Calculated properties

Q: What does GGA-PBE give for TiV3O6 (R3)?
A: The calculated band gap is 0.00 eV.

As measured, PtS2 (P-3m1) has a volume of 18.26 Å³/atom (diffraction).
Task: estimate the r²SCAN+rVV10 result for PtS2 (P-3m1) (remark: doubtful: it relaxed to a cell whose proportions differ from the given one's by over 8%).
Answer: volume 18.7 Å³/atom

In experiments on unstrained SiC (3C (zinc blende), F-43m), the highest zone-centre phonon is 797.5 cm⁻¹ (292 K, FTIR reflectance).
Q: What does GGA-PBE give for zinc blende silicon carbide ((001) biaxial strain, ε = +0.5%) (remark: without LO-TO splitting)?
A: The top optical phonon is 770 cm-1.

Q: What does GGA-PBEsol give for Ni2MnGa (I4/mmm) ([100] axis strained uniaxially by -1.5%)?
A: The volume is 11.6 Å³/atom.

Q: What does MACE-MPA-0 (machine-learned potential) give for HgGaS2Cl (P2/m)?
A: The energy of formation is -0.38 eV/atom.

Task: estimate the GGA-PBEsol result for β-LiAl (Fd-3m).
Answer: volume 15.8 Å³/atom

Q: What does EAM (force field) give for L10 iron platinum (P4/mmm)?
A: The shear modulus (Hill average) is 58.26 GPa, the Young's modulus (Hill average) is 160.2 GPa, the elastic constant C11 is 318.3 GPa, the elastic constant C12 is 140.6 GPa, the elastic constant C13 is 193.7 GPa and the elastic constant C33 is 237.6 GPa.

Task: estimate the PET-MAD-S 1.6 (machine-learned potential) result for TaNbCN (P3m1).
Answer: energy of formation -0.53 eV/atom

Q: What does PBE+U give for Mn3TeO6 (manganese orthotellurate) (R-3) (remark: not the ground state)?
A: The net moment is 1.50 μB/atom.

Task: estimate the HSE03 result for Cd6SSe3Te2 (P3m1).
Answer: calculated band gap 0.00 eV

Measurements on unstrained LaAlO3 (Pm-3m) find a volume of 11.08 Å³/atom (diffraction).
Task: estimate the GGA-PBEsol result for cubic LAO ([111] axis strained uniaxially by -1.5%).
Answer: volume 10.7 Å³/atom

Task: estimate the GGA-PBE result for VGe3 (Pm-3n) ([111] axis strained uniaxially by +1.5%).
Answer: calculated band gap 0.00 eV

Experiment gives unstrained Si3N4 (amorphous) a band gap of 5.0 eV (298 K).
Q: What does HSE06@PBE give for β-Si3N4 (P63/m) (+1.5% uniaxial strain along [0001])?
A: The calculated band gap is 5.38 eV.

Task: estimate the GGA-PBEsol result for Cd4S2SeTe (C2/m).
Answer: energy of formation -0.43 eV/atom

Q: What does SevenNet-0 (machine-learned potential) give for Tl2Al2SO3 (R-3m)?
A: The shear modulus (Hill average) is 23.21 GPa, the Young's modulus (Hill average) is 62.62 GPa, the elastic constant C11 is 143.4 GPa, the elastic constant C12 is 71.22 GPa, the elastic constant C13 is 31.18 GPa and the elastic constant C33 is 94.84 GPa.

Task: estimate the GGA-PBE result for ZrTi3O8 (C222) (remark: doubtful).
Answer: hole mass (harmonic mean over directions) 2.616 m_e

Q: What does GGA-PBEsol give for Si3C (P-4m2)?
A: The density of states within about 0.2 eV of the Fermi level is 0.150 states/eV per atom and the mean Fermi velocity is 4.037 10⁵ m/s.

Experiment gives unstrained CsF (rocksalt, Fm-3m) a band gap of 9.9 eV.
Task: estimate the GW (G₀W₀@PBEsol) result for rock-salt CsF (Fm-3m) (+4.5% biaxial strain in the (001) plane, other dimensions held).
Answer: calculated band gap 8.00 eV

Q: What does r²SCAN give for Ga2AlAs2Sb (P3m1) (+1.5% uniaxial strain along [11-20])?
A: The calculated band gap is 0.16 eV.

Q: What does GLLB-SC give for a two-dimensional crystal of GeSb2STe3 (uniaxial ΔL/L_0 = +3% along the in-plane direction orthogonal to a shortest lattice vector)?
A: The mean electron mass is 0.19 m_e.

Task: estimate the GGA-PBE result for CdMgSSe (P3m1) (+1.5% uniaxial strain along [1-100], other dimensions held).
Answer: mean distance to the nearest neighbour 2.545 Å, shortest distance from Cd to its first shell of neighbours 2.581 Å and longest distance from Cd to its first shell of neighbours 2.684 Å

Q: What does MACE-MPA-0 (machine-learned potential) give for PbHgTe2 (P-4m2) (remark: without LO-TO splitting)?
A: The top optical phonon is 98 cm-1.

Task: estimate the GGA-PBE result for NiPb3P4 (I-42m) (remark: doubtful: it includes the strain energy of another functional's geometry).
Answer: energy of formation 0.08 eV/atom

In experiments on BaS (Fm-3m), the melting point is 2500 K (CRC Handbook value).
Task: estimate the r²SCAN result for rock salt barium sulphide.
Answer: melting point 2337 K

Q: What does GGA-PBE give for a two-dimensional crystal of HfSSe?
A: The ionization energy is 5.81 eV.

Task: estimate the GGA-PBE result for Ba2CaTi3O9 (Amm2).
Answer: lattice constant a 3.946 Å, lattice constant b 5.699 Å, lattice constant c 17.24 Å, density 5.159 g/cm³ and mean distance to the nearest neighbour 2.045 Å

Experimentally, GaAs (F-43m) has a highest zone-centre phonon of 268.2 cm⁻¹ (far-infrared ellipsometry).
Q: What does PET-OMat-S (machine-learned potential) give for zinc-blende GaAs (F-43m) (remark: without LO-TO splitting)?
A: The top optical phonon is 252 cm-1.

Task: estimate the GGA-PBE result for Hf3ScTi4Si8 (Pm) ((001) biaxial strain, ε = +2.4%).
Answer: density of states within about 0.4 eV of the Fermi level 0.426 states/eV per atom

Task: estimate the PBE+D3(BJ) result for WHfS2Se2 (Pm).
Answer: volume 20.5 Å³/atom

Task: estimate the GGA-PBEsol result for InGa2N2Sb (Imm2) ((001) biaxial strain, ε = +2%).
Answer: volume 17.4 Å³/atom

Task: estimate the MACE-MPA-0 (machine-learned potential) result for fcc aluminum ((001) biaxial strain, ε = +1%).
Answer: energy relative to the unstrained cell 1.072 meV/atom and mean in-plane stress, positive in tension 1.039 GPa

Task: estimate the GGA-PBEsol result for SnGeO4 (P321) (at 1 GPa).
Answer: volume 19.8 Å³/atom